Calculated properties

## Au5Zn4Ge (101) surface [P4/mmm, no. 123], 12.5 Å slab
HSE06 results
density of states within about 0.2 eV of the Fermi energy: 0.217 states/eV per atom

## HfRhPtIn (100) surface [I-4m2, no. 119], 6.3 Å slab
r2SCAN results
average distance from each atom to its closest neighbor: 2.747 Å
extent of the slab's atomic coordinates along the surface normal: 4.866 Å
minimum nearest-neighbour distance: 2.663 Å

## Ta2Nb4CN5 (100) surface [C2/m, no. 12], 5.6 Å slab
PBEsol results
surface energy per unit area: 2.65 J/m^2

## MoCo2Al [Fm-3m, no. 225]
EAM (force field) results
V/N: 13.7 A^3/atom

## CoGe2 [I4/mcm, no. 140]
r2SCAN results
formation energy per atom: 0.05 eV atom⁻¹

## In3AlP2Sb2 [Fmm2, no. 42], neutral Sb monovacancy, 32-atom supercell, referenced to the pure elements
PET-OMat-S (machine-learned potential) results
E_form: 1.78 eV

## Ti3Ni4Si4 [C2/m, no. 12], neutral Si monovacancy (9-fold site), 33-atom simulation cell
r2SCAN results
average outward displacement of the defect's nearest neighbors: -0.005 Å
max. displacement of host atoms: 0.126 Å

## ordered Hf0.5Zr0.5Ir3 [P4/mmm, no. 123], Zr-site W, site fraction 1/4
r2SCAN+SOC results
density of states within about 0.4 eV of the Fermi energy: 0.601 states/eV per atom

## Pd [R-3m, no. 166]
MS1 results
V/N: 14.7 A^3/atom
experimental value: Pd (Fm-3m): volume 14.75 Å³/atom (diffraction)

## YNiAl2 [Cmcm, no. 63]
MACE-MPA-0 (machine-learned potential) results
formation energy per atom: -0.65 eV atom⁻¹

## Ta2W3C5 [Amm2, no. 38], neutral W monovacancy (site 2 of 2), 30-atom supercell, referenced to the pure elements
LDA results
remark: doubtful: it includes the strain energy of another functional's geometry
E_form: 5.75 eV

## Ti3Pd [Pm-3n, no. 223], Pd-site Au, site fraction 1/8
PET-OMAD-S (machine-learned potential) results
substitution energy: -0.14 eV